DFT results

[rev-vdW-DF2] AlTa4Ge [I422]: theoretical VBM–CBM gap = 0.00 eV
[r2SCAN] ordered In0.75Ga0.25P [R-3m], at 1.5 GPa: theoretical VBM–CBM gap = 0.00 eV; vs expt.: In0.75Ga0.25P (P63mc): band gap 1.6 eV (nanostructure, 10 K, photoluminescence assigned to band-to-band emission)
[r2SCAN+D3(BJ)] TiMoS4 [P-6m2]: theoretical VBM–CBM gap = 0.00 eV
[HSE12s] Pd3Co7Fe2 [Cm]: theoretical VBM–CBM gap = 0.00 eV
[r2SCAN+rVV10] C2H6Zn [P21/c]: theoretical VBM–CBM gap = 4.64 eV
[GW (G0W0@PBEsol)] Al2InScN4 [P3m1], -3% uniaxial strain along [0001]: theoretical VBM–CBM gap = 2.99 eV
[AM05] W2TaGe [Ama2]: theoretical VBM–CBM gap = 0.00 eV
[PBEsol] sinoite (Si2N2O), +2.4% shear strain between [100] and [010]: theoretical VBM–CBM gap = 4.92 eV
[LDA] AuBa2O2I [R-3m]: theoretical VBM–CBM gap = 2.25 eV
[EV93] chalcopyrite InCuS2 [I-42d]: theoretical VBM–CBM gap = 0.53 eV; vs expt.: band gap 1.5 eV (chalcopyrite)
[HSE06] TaMoRuCo4Rh [Amm2], -1.5% uniaxial strain along [100]: theoretical VBM–CBM gap = 0.00 eV
[HSE06] Au3Pt5Co2Fe2 [Cm]: theoretical VBM–CBM gap = 0.00 eV
[DSH] ZrAl2BaO6 [P4/mmm]: theoretical VBM–CBM gap = 3.74 eV
[LDA] LaF3 [P63/mmc], +2% uniaxial strain along [0001]: theoretical VBM–CBM gap = 6.01 eV; vs expt.: unstrained LaF3 (P-3c1): band gap 9.7 eV
[r2SCAN] ZrScNO2 [Imma]: theoretical VBM–CBM gap = 0.66 eV
[HISS] Ge4Si7C [P3m1], -0.75% biaxial strain in the (0001) plane: theoretical VBM–CBM gap = 0.27 eV
[HSE06] PbSnMgTe3 [Imm2], +3% biaxial strain in the (100) plane, other dimensions held: theoretical VBM–CBM gap = 0.46 eV
[r2SCAN] NaCl-type LaS, on the lattice of ThS: theoretical VBM–CBM gap = 0.00 eV; vs expt.: unstrained LaS (Fm-3m): band gap 0 eV (a metal, no gap)
[PBE0@PBE] Mo4SSe3Te4 [Cm], at 8 GPa: theoretical VBM–CBM gap = 1.22 eV
[HSE06] IrCo3 [Imm2], +0.8% biaxial strain in the (001) plane: theoretical VBM–CBM gap = 0.00 eV
[PBEsol] ScAg3As2O8 [C2/m], +1.6% biaxial strain in the (100) plane: theoretical VBM–CBM gap = 0.73 eV
[r2SCAN] ZnMg5S4Te2 [P3m1]: theoretical VBM–CBM gap = 1.28 eV
[optB88-vdW] vacancy-ordered double perovskite TiCs2I6: theoretical VBM–CBM gap = 0.82 eV; vs expt.: optical gap 1.02 eV (powder, indirect optical onset)
[HSE06] Pb2TiLiO6 [R3], +1.5% uniaxial strain along [1-100]: theoretical VBM–CBM gap = 0.00 eV
[r2SCAN+D3(BJ)-ATM] In2ZnCu2Se5 [Cm]: theoretical VBM–CBM gap = 0.00 eV
[mBEEF] Hg3MgTeSe3 [Cm]: theoretical VBM–CBM gap = 0.00 eV
[HSEsol] Zr2TiV6Mn3 [Immm], -0.5% uniaxial strain along [001]: theoretical VBM–CBM gap = 0.00 eV
[WC] Zn2MgO3 [I-4m2]: theoretical VBM–CBM gap = 1.39 eV; vs expt.: Zn2MgO3 (alloy, P63mc): band gap 3.99 eV (film, optical transmission)
[r2SCAN+D3(BJ)] C7H5BrS2 [P2_1]: theoretical VBM–CBM gap = 1.60 eV
[HSE06] Mo6Al7 [R-3m], +2% uniaxial strain along [0001]: theoretical VBM–CBM gap = 0.00 eV
[r2SCAN] Al2CuO4 spinel: theoretical VBM–CBM gap = 0.00 eV
[GW (G0W0@PBEsol)] TiBaSe3 [P3m1], +4.5% shear strain between [0001] and [11-20]: theoretical VBM–CBM gap = 1.13 eV; vs expt.: unstrained TiBaSe3 (P31c): band gap 0.2 eV (lowest absorption edge in polarised infrared transmission)